formula & space group & system & measured & method & cell volume per atom [Å³ per atom] \\
\hline
Ba2TiSnO6 & P4/mmm & -1% isotropic strain within the (110) plane & - & rigid-ion Morse (force field) & 13.3 \\
α-cristobalite SiO2 & - & pressure: 3 GPa & SiO2 (P41212) at ambient pressure: volume 14.11 Å³/atom (10 K, diffraction) & Vashishta (force field) & 12.1 \\
Si5CGe4 & I-4m2 & - & - & PET-OMAD-S (machine-learned potential) & 18.5 \\
gamma-Li2BeSiO4 & - & -1.5% isotropic strain within the (001) plane & unstrained Li2BeSiO4 (Pc): volume 8.88 Å³/atom (diffraction) & DFT (PBEsol) & 8.9 \\
Zr2Pt2SSe7 & P3m1 & - & - & PBE+D3(BJ) & 21.9 \\
Hf2Ge2TeO & P4mm & - & - & DFT (PBE) & 18.6 \\
Sr2ZrGeO6 & C2/m & - & - & DFT (PBE) & 12.7 \\
Ba3HfSn2O9 & P4/mmm & -3% isotropic strain within the (001) plane & - & DFT (PBE) & 14.0 \\
Zr2Ta2WRe & C2/m & - & - & DFT (PBE) & 19.3 \\
W3MoSi8 & P2/m & +0.8% [001] uniaxial strain & - & DFT (PBEsol) & 13.4 \\
W3MoO12 & Cm & - & - & DFT (PBEsol) & 14.0 \\
Ga2AlAs3 & I-4m2 & - & - & WC & 23.1 \\